DFT results

ordered In0.8Al0.2As [R3m] by PBEsol → volume 27.1 Å³/atom
O6Sr2TiZr(100) [I4/m], 11.2 Å thick film by PBE → electron affinity 3.06 eV
L10 PdPt(101), 11.4 Å thick film by WC (remark: doubtful: it includes the strain energy of another functional's geometry) → surface energy 1.79 J/m2
CoFe2Ni [Pmma] by MEAM (force field) (remark: doubtful: it relaxed to a cell whose proportions differ from the given one's by over 8%; without LO-TO splitting) → top optical phonon 341 cm-1
ordered In0.5Ga0.5S [Pmn21] by WC (remark: doubtful: it includes the strain energy of another functional's geometry) → energy of formation -0.56 eV/atom
GeMg2O6Sn [R3], silicon atom occupying a germanium lattice site (Si_Ge), site fraction 1/4 by HSE06@PBE → calculated widest gap near the Fermi level 4.984 eV, calculated gap between filled and empty levels 4.984 eV
HfN2OTi [Cc] by PBEsol (remark: doubtful) → hole mass (harmonic mean over directions) 1.607 m_e
LaBiO2I2 [P4mm], sheet, 1 layer by PBE+D3(BJ) (remark: doubtful) → ionization energy 6.39 eV
CTa2 [I4/mcm] by TPSS → density of states within about 0.4 eV of the Fermi level 0.460 states/eV per atom
MoSi6W2(100) [C2/m], 7.9 Å thick film by PBE → surface energy 2.37 J/m2
CN4Ta2W3 [P-6m2], oxygen atom occupying a nitrogen lattice site (O_N) (next to 6 W), 25% O doping by r2SCAN → lattice constant a 2.894 Å, lattice constant c 16.52 Å, mean distance from the doped site to its 6 nearest neighbours 2.419 Å, change in volume per atom 12.90 %
GaPO4 [I-4], (100) surface, 4.9 Å film by PBEsol → electron affinity 5.20 eV
Au5InSn6 [C2/m], lead atom occupying a tin lattice site (Pb_Sn) (next to 6 Au), 16.7% Pb doping by PBEsol → lattice constant a 23.11 Å, lattice constant b 4.449 Å, lattice constant c 5.567 Å, mean distance from the doped site to its 6 nearest neighbours 2.942 Å, change in volume per atom 1.582 %
ordered Ga0.625Al0.375As [P3m1], neutral gallium vacancy defect (Vac_Ga) (site 4 of 5), 48 atoms per supercell by RPBE (remark: doubtful) → net spin moment of the cell 1.012 μB
Ag2I4InTl [I422] by PBEsol → bulk modulus 24 GPa
AgBF4 [Cmcm] by AM05 → volume 13.8 Å³/atom; vs experimental value: AgBF4 (Pnma): volume = 12.09 Å³/atom (diffraction)